DFT results

| formula | space group | system | method | remark | result |
|---|---|---|---|---|---|
| ordered Ta1.5Nb0.5Ru | Cmmm, No. 65 | - | r²SCAN | - | net spin moment 0.0 Bohr magnetons per atom |
| Ga3 Pd1 Zr2 | Cm, No. 8 | (001)-oriented surface | r²SCAN | on the second side of (001), next to Ga, Pd and Zr | dissociation barrier of adsorbed N2 (r2SCAN) 1.13 eV; Ea(N2(g) dissociative adsorption, r2SCAN) 0.36 eV; N2 dissociated-state energy with the fragments next to each other (r2SCAN meta-GGA) -0.96 eV; energy of the N2 dissociation transition state with the r2SCAN functional 0.359 eV |
| F5 Hf1 Tl1 | P21/c, No. 14 | - | r²SCAN | - | elongation of the Wulff shape 1.01; flatness of the Wulff construction 1.482; surface area fraction of the dominant form on the equilibrium crystal shape 38 %; Wulff-shape surface energy Σγ_hkl A_hkl/ΣA_hkl 0.28 J/m²; E_form (5 nm NP) -3.482 eV atom⁻¹; equilibrium morphology sphericity 0.89 |
| Sr1 Zn2 | Imma, No. 74 | - | r²SCAN | - | E_f -0.2 eV atom⁻¹ |
| Hg8Zn3FeSe12 | P1 | - | r2SCAN+rVV10 | - | maximum magnetic moment on an individual atom 3.31 Bohr magnetons; μ0M 0.00 T; min(E_non-FM) − EFM -5 meV per magnetic atom |
| Bi1 Ga1 Sn2 | R3m, No. 160 | - | r2SCAN+rVV10 | - | E_f 0.0 eV atom⁻¹ |
| C3 Sc1 Ta2 | C2/m, No. 12 | - | r²SCAN | - | average volume per atom 11 Å3/atom |
| Ba2 Cu2 Hf1 S5 | C2/m, No. 12 | (10-1)-oriented surface | r²SCAN | - | surface energy 0.4 J/m² |
| Ca2Zr3O8 | C2/m | - | r²SCAN | - | ρ 4.30 g/cm3; energy relative to competing phases 59 meV/atom; cohesion energy 6.95 eV atom⁻¹ |
| Ba2 O8 Si3 | P21, No. 4 | neutral silicon vacancy, Si-rich limit | r²SCAN | - | formation energy 12.2 eV |
| O2 Sr1 Zn1 | Pnma, No. 62 | - | a hybrid's calculation of manganese's light (HSE06 ΔSCF on r2SCAN+U's structure, scaled to measurement) | - | emission energy Eem of Mn²⁺ 2.141 eV |
| Ba6ZrS8 | Fm-3m | - | r2SCAN+rVV10 | - | E_f -2.3 eV atom⁻¹ |